{"formula": "Hg2SSe", "sg": "P3m1", "case": "+2% uniaxial strain along [0001]", "xc": "Stillinger-Weber (force field)", "ΔE vs. the undeformed cell [meV/atom]": 2.232, "uniaxial normal stress (compression negative) [GPa]": 1.359}
{"formula": "NiPtCo", "sg": "#44", "case": "-2% biaxial strain in the (001) plane", "xc": "LDA", "electronic DOS in a window of about ±0.2 eV centered on the Fermi energy [states/eV per atom]": 1.012, "⟨vF⟩ [10⁵ m/s]": 3.075, "spin polarization P close to the Fermi level [%]": -59.49, "maximum local spin moment [μB]": 1.769}
{"formula": "ZnAuSc₂Ge₂", "sg": "#25", "xc": "rSCAN", "electronic DOS in a window of about ±0.2 eV centered on the Fermi energy [states/eV per atom]": 0.412}
{"formula": "Ga₅In₃Se₆S₂", "sg": "#156", "xc": "HSE06@PBE", "calculated lowest direct bandgap [eV]": 1.486}
{"formula": "NbTa", "sg": "#65", "xc": "r²SCAN", "volume [Å3/atom]": 18}
{"formula": "Ga₂PbO₄", "sg": "#9", "case": "+0.75% biaxial strain in the (001) plane", "xc": "PBE", "remark": "doubtful", "mh* (harmonic average over directions) [m₀]": 2.696}
{"formula": "MnPO₄", "sg": "#63", "case": "+1% biaxial strain in the (001) plane", "xc": "SevenNet-0 (machine-learned potential)", "ΔE vs. the undeformed cell [meV/atom]": 1.211, "mean in-plane stress σ∥ (positive = tensile) [GPa]": 1.683}
{"formula": "Al₂Mg₃O₆", "sg": "#160", "xc": "r²SCAN", "me* [m₀]": 0.37}
{"formula": "CrCuO₂", "sg": "#12", "xc": "RPBE", "maximum local spin moment [μB]": 2.698, "experimental value": "CrCuO2 (R-3m): ordered moment = 2.8 μB (for Cr, give or take 0.2, the largest moment of an elliptical helix, at 5 K, by neutron diffraction, on a single crystal)"}
{"formula": "PtNi", "sg": "#156", "case": "-0.8% biaxial strain in the (11-20) plane", "xc": "MEAM (force field)", "ΔE vs. the undeformed cell [meV/atom]": 1.749, "mean in-plane stress σ∥ (positive = tensile) [GPa]": -2.645}
{"formula": "HgNaBr₂", "sg": "#166", "xc": "PET-OMat-S (machine-learned potential)", "enthalpy of formation [eV per atom]": -0.9}
{"formula": "NiNbSi", "sg": "#216", "xc": "AM05", "enthalpy of formation [eV per atom]": -0.4}
{"formula": "Cu₇InO₄", "sg": "#12", "xc": "LDA", "remark": "doubtful: it includes the strain energy of another functional's geometry", "enthalpy of formation [eV per atom]": -0.5}
{"formula": "KYTi2O6", "sg": "P4/mmm", "case": "at 3 GPa", "xc": "PBE", "a [Å]": 3.877, "unit cell dimension c [Å]": 7.734, "density ρ [g/cc]": 4.567, "average nearest-neighbor distance [Å]": 2.085, "distance from titanium to the closest atom in its first coordination shell [Å]": 1.922, "longest center-to-vertex distance in the Ti coordination polyhedron [Å]": 1.954}
{"formula": "Cs2TlVF6", "sg": "Fm-3m", "xc": "LDA", "remark": "doubtful: the average over energy may be far from the value at the Fermi level itself, and can even change the other way", "electronic DOS in a window of about ±0.2 eV centered on the Fermi energy [states/eV per atom]": 0.763}
{"formula": "Mn₂SbBr", "sg": "#160", "xc": "rev-vdW-DF2", "volume [Å3/atom]": 22}